orthorhombic WSnO$_{4}$ in Pnna, +0.5% biaxial strain in the (001) plane; PET-OMat-S (machine-learned potential) (remark: without LO-TO splitting); top optical phonon: 898 cm⁻¹ [experimental value: unstrained WSnO4 (Pnna): highest zone-centre phonon = 778 cm⁻¹ (powder, micro-Raman spectroscopy)]
monoclinic ZnY$_{2}$F$_{8}$ in C2/m; B3LYP (remark: without LO-TO splitting); top optical phonon: 568 cm⁻¹
3R-GaSe, +2% uniaxial strain along [1-100], other dimensions held; DFT (LDA) (remark: without LO-TO splitting); top optical phonon: 308 cm⁻¹ [experimental value: unstrained GaSe (γ, R3m): highest zone-centre phonon = 307.4 cm⁻¹ (single crystal, 298 K, A1 mode, Raman scattering)]
B2 NiAl in Pm-3m, -1% uniaxial strain along [110]; DFT-HSE06 (remark: without LO-TO splitting); top optical phonon: 299 cm⁻¹
HfTi2AlB in P4/mmm, on the lattice of HfTi2InB; PET-OMat-S (machine-learned potential) (remark: without LO-TO splitting); top optical phonon: 665 cm⁻¹
tetragonal CaMg$_{2}$NSb in P4/mmm; PET-OMat-S+D3(BJ) (machine-learned potential) (remark: without LO-TO splitting); top optical phonon: 429 cm⁻¹
tetragonal InAl$_{2}$BN$_{4}$ in P-42m, +2.4% uniaxial strain along [001]; DFT-r2SCAN (remark: without LO-TO splitting); top optical phonon: 758 cm⁻¹
monoclinic Na$_{2}$TlGaSe$_{6}$ in Cm; DFT-PBEsol (remark: without LO-TO splitting); top optical phonon: 202 cm⁻¹
trigonal InGa$_{5}$P$_{3}$As$_{3}$ in P3m1, on the lattice of InGa5P3Sb3; DFT-PBEsol (remark: without LO-TO splitting); top optical phonon: 316 cm⁻¹
tetragonal ordered ZrTiAs$_{0.5}$Sb$_{0.5}$ in I4mm; DFT-PBEsol (remark: without LO-TO splitting); top optical phonon: 326 cm⁻¹
rhombohedral ordered Sc$_{0.5}$Al$_{0.5}$N in R3m, +1% biaxial strain in the (0001) plane; DFT-PBEsol (remark: without LO-TO splitting); top optical phonon: 679 cm⁻¹
tetragonal Cu$_{3}$Sc$_{3}$SiSe$_{8}$ in P-4; DFT-PBEsol (remark: without LO-TO splitting); top optical phonon: 402 cm⁻¹
tetragonal Ca$_{3}$Ag$_{2}$Ga in P4/mmm; DFT (LDA) (remark: without LO-TO splitting); top optical phonon: 190 cm⁻¹
B20 PtAl in P2$_{1}$3, +2.4% uniaxial strain along [111]; MEAM (force field) (remark: without LO-TO splitting); top optical phonon: 444 cm⁻¹
cubic RbBTiO$_{4}$ in F-43m; DFT-PBEsol (remark: without LO-TO splitting); top optical phonon: 1041 cm⁻¹
monoclinic Zn$_{2}$P$_{2}$O$_{7}$ in C2/c; DFT-PBEsol (remark: without LO-TO splitting); top optical phonon: 1191 cm⁻¹